First-principles data

Calculations on CuC4N3 (#46) with r2SCAN+D4 yield a total (electronic + ionic) dielectric constant of 4.
With r2SCAN+rVV10, we obtain for Ta2Ge (#140) a D_calc of 14.49 g/cc, a cohesive energy per atom of 7.27 eV atom⁻¹ and a density of states at the Fermi energy of 0.58 per eV per atom.
Calculations on Ba2AgF7 (#12) with r2SCAN+rVV10 yield a calculated smallest direct gap of 1.17 eV.
Calculations on Zn2GaSbO6 (#146) with a calculation of effective masses (r2SCAN on HSE06's structure, without spin-orbit coupling) yield an avg. m_h* of 3.35 m0, an electron density-of-states effective mass of 0.25 m0, a m*_e along the lightest axis of 0.25 m0, an effective electron mass m_n* in the direction of largest mass of 0.25 m0, an energy separation to the next conduction band at the CBM of 4.38 eV and a valence-band DOS effective mass of 7.10 m0.
With r2SCAN+rVV10, we obtain for Na3AgS2 (#72) a total magnetic moment per atom of 0.0 μ_B/atom.
Calculations on Ca3UO6 (#14) (temperature: 300) with Boltzmann equation in r2SCAN yield an average lattice thermal conductivity at 300 K from the Boltzmann transport equation with r2SCAN of 1.70 W/m-K, a r2SCAN BTE phonon thermal conductivity κ_ph in the direction of poorest heat conduction at 300 K of 1.63 W/m-K and a ratio of maximum to minimum directional lattice thermal conductivity at 300 K from the Boltzmann transport equation with the r2SCAN functional of 1.12.
With a calculation of effective masses (r2SCAN on HSE06+D3's structure, without spin-orbit coupling), we obtain for LiCaAs (#62) an avg. m_h* of 0.37 m0, an electron density-of-states effective mass of 0.80 m0, a m*_e along the lightest axis of 0.24 m0, an effective electron mass m_n* in the direction of largest mass of 1.52 m0, an energy separation to the next conduction band at the CBM of 0.53 eV and a valence-band DOS effective mass of 0.43 m0.
With r²SCAN, we obtain for Ba2AgAu (Amm2) a formation energy of -0.5 eV atom⁻¹.
With r2SCAN+D4, we obtain for NbNTeO7 (C2) a total magnetic moment per atom of 0.0 μ_B/atom.
Calculations on SrCuScS3 (#63) with r2SCAN, of the electrons alone, at long wavelengths yield a refractive index n of 2.614 and a birefringence of 0.295.
With r2SCAN+D4, we obtain for TeCl2F2 (C2/c) a formation energy of -1.5 eV atom⁻¹.
Calculations on zinc-blende GaP (F-43m) with PBEsol, at 300 K with vibrations yield a vibrationally corrected PBEsol equilibrium volume at 300 K of 20.25 Å3/atom. In experiments on it, the volume is 20.24 Å³/atom (diffraction).